| Crystal | Symmetry | Case | Method | Result | measured |
|---|---|---|---|---|---|
| Mg3CdSe2Te2 | R3m | - | TASK | theoretical minimum vertical band gap 2.651 eV | - |
| Al2In3P4Sb | R3m | - | hybrid DFT (HSE06) | theoretical minimum vertical band gap 1.090 eV | - |
| MgBaB2O5 | C2 | -0.5% equibiaxial strain in (100) | HSE12s | theoretical minimum vertical band gap 6.808 eV; strain energy per atom 0.241 meV per atom; mean in-plane stress (negative in compression) -0.583 GPa | - |
| Zn5MgSe6 | P3m1 | - | hybrid DFT (HSE06) | theoretical minimum vertical band gap 2.555 eV | - |
| KBrCl2 | P6_3/mmc | at the lattice parameters of RbBrCl2 | hybrid DFT (HSE06) | theoretical minimum vertical band gap 3.756 eV | - |
| WKCsO2F4 | Cm | -1.5% equibiaxial strain in (001) | RS-DDH | theoretical minimum vertical band gap 6.669 eV | - |
| BaGeO3 | R-3 | +0.5% biaxial strain in the (11-20) plane | DFT-LDA | theoretical minimum vertical band gap 3.524 eV | - |
| CuSrTeF | P4/nmm | uniaxial strain ε = +1.2% along [100] | hybrid DFT (HSE06) | theoretical minimum vertical band gap 2.478 eV | - |
| La3YO6 | P3m1 | - | DD-r2SCANH | theoretical minimum vertical band gap 6.358 eV | - |
| Pb3S2Se | I4/mmm | at 4 GPa | hybrid DFT (HSE06) | theoretical minimum vertical band gap 0.544 eV | - |
| Zn2GeSiN4 | I-4 | -2% biaxial strain in the (001) plane | DFT (PBEsol) | theoretical minimum vertical band gap 2.689 eV | - |
| CoSrO6Br | P312 | uniaxial strain ε = -1% along [0001] | GLLB-SC | theoretical minimum vertical band gap 2.289 eV | - |
| K2PCl5 | I4mm | - | DFT-LDA | theoretical minimum vertical band gap 2.936 eV | - |
| Sn2ZrS3Se3 | P3m1 | +1% equibiaxial strain in (0001) | DD-r2SCANH | theoretical minimum vertical band gap 1.937 eV | - |
| ZnHg2CdTe4 | I-4 | - | CAM-B3LYP | theoretical minimum vertical band gap 2.972 eV | - |
| chalcopyrite CuBS2 | - | - | r2SCAN-L | theoretical minimum vertical band gap 1.918 eV | optical gap 3.61 eV (at an unstated temperature, by diffuse reflectance, on a powder) |